First-principles data

Q: What does GGA-PBEsol give for ordered Rb0.5K0.5ZnSb (space group P-3m1, No. 164)?
A: The volume is 31.7 Å³/atom.

Q: What does HSEsol+SOC give for Zn2SiO4 (zinc silicate) (space group Fd-3m, No. 227)?
A: The volume is 9.4 Å³/atom.
In experiments on Zn2SiO4 (R-3), the volume is 12.52 Å³/atom (diffraction).

Q: What does N12 give for In2CoNiSb2 (space group R3m, No. 160) ((10-10) biaxial strain, ε = +1%)?
A: The volume is 19.3 Å³/atom.

Task: estimate the PET-OMat-S (machine-learned potential) result for Al2Tl2SSe3 (space group P3m1) (-2% biaxial strain in the (0001) plane).
Answer: volume 22.9 Å³/atom

Q: What does r²SCAN give for InGa2Al3Sb6 (space group Pmm2, No. 25)?
A: The volume is 30.1 Å³/atom.

Q: What does r²SCAN give for Mg4Ga4PN3 (space group I4mm)?
A: The volume is 14.5 Å³/atom.

Q: What does TM give for La2PtGa (space group P4/mmm, No. 123)?
A: The volume is 24.9 Å³/atom.

Task: estimate the HSE result for MgY2HfO6 (space group R-3, No. 148).
Answer: volume 12.6 Å³/atom

Q: What does HSE give for MoRhCu4 (space group F-43m, No. 216)?
A: The volume is 12.4 Å³/atom.

Q: What does HSEsol give for MgScNO (space group P4/mmm) (at 7.5 GPa)?
A: The volume is 10.0 Å³/atom.

Task: estimate the BEEF-vdW result for GeTa3C3Sn (space group Amm2, No. 38).
Answer: volume 17.3 Å³/atom

Task: estimate the r²SCAN result for CsK2YNb2O8 (space group P-3m1, No. 164).
Answer: volume 18.4 Å³/atom